ordered AlP0.2Sb0.8 (#44), point defect Sb_P^{×}, 70-atom cell, μ_i = μ_i(pure element)
functional: LAK
remark: doubtful: it includes the strain energy of another functional's geometry
formation energy: 0.98 eV

ordered MoS0.25SeTe0.75 (#8), point defect Mo_Se^{×} (site 4 of 4), 24-atom cell, μ_i = μ_i(pure element)
functional: DFT (LDA)
remark: doubtful: it includes the strain energy of another functional's geometry
formation energy: 5.49 eV

Ta5Ni4P4 (P-1), neutral P vacancy, 26-atom cell
functional: HISS
density of states within about 0.4 eV of the Fermi level: 0.305 states/eV per atom

divanadium trioxide (#12)
functional: hybrid DFT (HSE06)
theoretical band gap: 0.00 eV
measured: V2O3 (C2/c): band gap 0.6 eV (at an unstated temperature)

Ag2ZnGeS4(0 1 0) slab (#31), thickness t = 13.9 Å
functional: DFT (r2SCAN)
surface energy: 0.25 J/m²

NpOSe (P4/nmm), (100) surface, 7.6 Å film
functional: SOGGA
remark: doubtful
work function: 4.42 eV

Sc2IrInO8 (Cmmm)
functional: DFT (r2SCAN)
density of states within about 0.4 eV of the Fermi level: 0.407 states/eV per atom

Ca2MgS3(1 0 0) slab (#71), thickness t = 11.6 Å
functional: hybrid DFT (HSE06)
ionization energy: 5.18 eV

La2Pt2Au (P4/mbm), (101) surface, 12.1 Å film
functional: hybrid DFT (HSE06)
remark: doubtful: it includes the strain energy of another functional's geometry
surface energy: 1.05 J/m²

CoNiB(0 1 0) slab (#43), thickness t = 6.9 Å
functional: DFT (r2SCAN)
work function: 5.28 eV

Mg2Y6C(0 0 1) slab (#12), thickness t = 11.4 Å
functional: DFT (PBEsol)
density of states within about 0.2 eV of the Fermi level: 1.638 states/eV per atom

GaAlTe3 (Cc)
functional: HLE17
hole mass (harmonic mean over directions): 0.469 m_e